DFT results

At the PBE+U level, Co1 F5 In1 (space group Cmcm) shows a cell length a of 3.976 Å, a cell length b of 10.49 Å and a cell length c of 10.24 Å. According to HSE06@PBE, Mg1 Se3 Zn2 (space group P3m1) has a calculated minimum vertical band gap of 2.550 eV. According to GGA-PBEsol, Hg2 Mg1 S1 Te2 (space group Imm2) (-1% uniaxial strain parallel to [100]) (remark: without LO-TO splitting) has a highest phonon wavenumber at q = 0 (without LO–TO splitting) of 327 cm-1. According to rSCAN, hexagonal-diamond Ge (space group P63/mmc) (remark: doubtful: so small a gap may close between the k-points) has a calculated bandgap energy of 0.09 eV. At the DFT-LDA level, S3 Si4 Sn4 Te9 (space group P1) shows a calculated bandgap energy of 0.88 eV. According to GGA-PBE, Ti3NiSi4 (space group Pm) has a mean atomic volume of 14.2 Å³/atom. According to r2SCAN+rVV10, SnMoCl4 (space group P2/m) (remark: doubtful: it includes the strain energy of another functional's geometry) has a heat of formation of -0.92 eV per atom. At the GGA-PBE level, Ga2PCl (space group P3m1) shows an electronic density of states near the Fermi level (within about 0.4 eV) of 0.155 states/eV per atom. At the GGA-PBE level, Cu1 Mn1 O12 Ti2 Y4 (space group P-1) (-4.5% equibiaxial strain in (001)) shows a calculated bandgap energy of 0.00 eV. According to GGA-PBE, LaPd3 (space group Pm-3m) (on the lattice of ScPd3) has an average nearest-neighbor distance ⟨dNN⟩ of 2.835 Å and a mean distance d_avg of the 12 nearest atoms from the La site of 2.835 Å. At the GGA-PBEsol level, Mo2 Pt6 W1 (space group C2/m) (-2.4% uniaxial strain parallel to [001]) shows a mean atomic volume of 14.7 Å³/atom. Experimentally, unstrained ZnS (F-43m) has a volume of 19.09 Å³/atom (diffraction). At the Stillinger-Weber (force field) level, zinc-blende ZnS (space group F-43m) (-1.6% uniaxial strain parallel to [110]) shows a mean atomic volume of 19.7 Å³/atom. At the PET-OMat-S (machine-learned potential) level, Mg3CdN2I2 (space group Cmm2) shows a mean atomic volume of 23.0 Å³/atom. According to GFN1-xTB (tight binding), a 2D slab of Nb1 S1 Se1 has an electronic density of states near the Fermi level (within about 0.2 eV) of 1.536 states/eV per atom. At the MACE-MPA-0 (machine-learned potential) level, PbGeO2 (space group P4/nmm) (remark: doubtful: it includes the strain energy of another functional's geometry) shows a heat of formation of -1.14 eV per atom. At the DFT-LDA level, Al1 O6 Sc3 (space group R3) (remark: doubtful: it includes the strain energy of another functional's geometry) shows a heat of formation of -3.79 eV per atom.